First-principles data

At the PBEsol level, tetragonal IrO2 (iridium oxide) [No. 136] (pressurized to 1.5 GPa) shows a lattice parameter a of 4.462 Å, a lattice parameter c of 3.151 Å, a ρ of 11.87 g/cm³, a mean nearest-neighbor separation of 1.949 Å, a shortest O–neighbor distance in the first coordination shell of 1.949 Å and a distance from oxygen to the furthest atom in its first coordination sphere of 1.984 Å. Measurements on IrO2 (P42/mnm) at ambient pressure find a density of 11.7 g/cm³. Measurements on IrO2 (rutile, P42/mnm) at ambient pressure find a = 4.499, c = 3.153 Å (300 K, synchrotron powder XRD).

According to PBEsol, tetragonal LaSF (lanthanum fluorosulfide) [No. 129] ((001) plane strained biaxially by +1.5%) has a lattice parameter a of 4.061 Å, a lattice parameter c of 6.790 Å, a ρ of 5.633 g/cm³, a mean nearest-neighbor separation of 2.665 Å, a shortest F–neighbor distance in the first coordination shell of 2.562 Å and a distance from fluorine to the furthest atom in its first coordination sphere of 3.112 Å. In the lab, unstrained LaSF (PbClF type, P4/nmm) shows a = 4.02, c = 6.99 Å. In the lab, unstrained LaSF (tetragonal PbFCl type, P4/nmm) shows a density of 5.581 g/cm³ (X-ray density).

At the PBEsol level, trigonal CdAs2O6 (cadmium metaarsenate) [No. 162] (pressurized to 1.5 GPa) shows a lattice parameter a of 4.889 Å, a lattice parameter c of 4.855 Å, a ρ of 5.920 g/cm³, a mean nearest-neighbor separation of 1.906 Å, a shortest Cd–neighbor distance in the first coordination shell of 2.299 Å and a distance from cadmium to the furthest atom in its first coordination sphere of 2.299 Å. In the lab, CdAs2O6 (P-31m) at ambient pressure shows a = 4.827, c = 4.866 Å (293 K, diffraction).

According to r2SCAN, cristobalite-like boron phosphate ((110) plane strained biaxially by +1%) has a lattice parameter a of 4.367 Å, a lattice parameter c of 6.728 Å, a ρ of 2.738 g/cm³, a mean nearest-neighbor separation of 1.476 Å and a (110) out-of-plane strain of -0.410 %. Experiment gives BPO4 (tetragonal, I-4) a density of 2.804 g/cm³ (X-ray density, grown by chemical transport). Experiment gives unstrained BPO4 (H0_7, I-4) a = 4.341, c = 6.653 Å.

According to PBEsol, hexagonal molybdenum phosphide (pressurized to 6 GPa) has a lattice parameter a of 3.175 Å, a lattice parameter c of 3.158 Å, a ρ of 7.643 g/cm³, a mean nearest-neighbor separation of 2.419 Å, a shortest Mo–neighbor distance in the first coordination shell of 2.419 Å and a distance from molybdenum to the furthest atom in its first coordination sphere of 2.419 Å. As measured, MoP (P-6m2) at ambient pressure has a density of 7.2 g/cm³ (X-ray). As measured, MoP (WC type, hexagonal, P-6m2) at ambient pressure has a = 3.23, c = 3.207 Å.

At the PBEsol level, argutite (germania) ((001) plane strained biaxially by +3%) shows a lattice parameter a of 4.554 Å, a lattice parameter c of 2.836 Å, a ρ of 5.908 g/cm³, a mean nearest-neighbor separation of 1.877 Å, a shortest Ge–neighbor distance in the first coordination shell of 1.877 Å and a distance from germanium to the furthest atom in its first coordination sphere of 1.991 Å. In the lab, unstrained GeO2 (rutile, P42/mnm) shows a = 4.39, c = 2.86 Å and a density of 6.28 g/cm³ (298 K).

At the r2SCAN level, calcium carbide-I [No. 139] (uniaxial strain ε = +3% along [110]) shows a lattice parameter a of 3.921 Å, a lattice parameter c of 6.394 Å, a ρ of 2.167 g/cm³, a mean nearest-neighbor separation of 1.693 Å, a shortest C–neighbor distance in the first coordination shell of 1.254 Å and a distance from carbon to the furthest atom in its first coordination sphere of 1.254 Å. Experimentally, unstrained CaC2 (I4/mmm) has a = 3.89, c = 6.38 Å and a density of 2.11 g/cm³.

At the r2SCAN level, cubic CaPbF6 (calcium hexafluoroplumbate) [No. 225] shows a lattice parameter a of 8.639 Å, a ρ of 3.721 g/cm³ and a mean nearest-neighbor separation of 2.094 Å. As measured, it has a = 8.476 Å (diffraction).

According to PBEsol, B1 lithium chloride (pressurized to 6 GPa) has a lattice parameter a of 4.867 Å, a ρ of 2.442 g/cm³, a mean nearest-neighbor separation of 2.434 Å, a shortest Li–neighbor distance in the first coordination shell of 2.434 Å, a distance from lithium to the furthest atom in its first coordination sphere of 2.434 Å and a volume change of -11.67 %. As measured, LiCl (Fm-3m) at ambient pressure has a = 5.1 Å. As measured, LiCl (rock-salt, Fm-3m) at ambient pressure has a density of 2.07 g/cm³.

According to PBEsol, cubic InAl3As4 [No. 215] has a lattice parameter a of 5.778 Å, a ρ of 4.266 g/cm³ and a mean nearest-neighbor separation of 2.486 Å.

At the PBEsol level, rhombohedral germanium telluride ((0001) plane strained biaxially by -1%) shows a lattice parameter a of 4.118 Å, a lattice parameter c of 10.57 Å, a ρ of 6.424 g/cm³, a mean nearest-neighbor separation of 2.814 Å, a shortest Ge–neighbor distance in the first coordination shell of 2.814 Å and a distance from germanium to the furthest atom in its first coordination sphere of 3.119 Å. In the lab, unstrained GeTe (R3m) shows a density of 6.17 g/cm³ (single crystal, 298 K). In the lab, unstrained GeTe (rhombohedral, R3m) shows a = 4.156, c = 10.663 Å (hexagonal axes).

At the PBEsol level, anti-CdI2-type tantalum hemicarbide (pressurized to 3 GPa) shows a lattice parameter a of 3.084 Å, a lattice parameter c of 4.904 Å, a ρ of 15.37 g/cm³, a mean nearest-neighbor separation of 2.171 Å, a shortest Ta–neighbor distance in the first coordination shell of 2.171 Å and a distance from tantalum to the furthest atom in its first coordination sphere of 2.171 Å. In the lab, Ta2C (P-3m1) at ambient pressure shows a density of 15.1 g/cm³ (298 K). In the lab, Ta2C (hexagonal, P-3m1) at ambient pressure shows a = 3.1, c = 4.93 Å.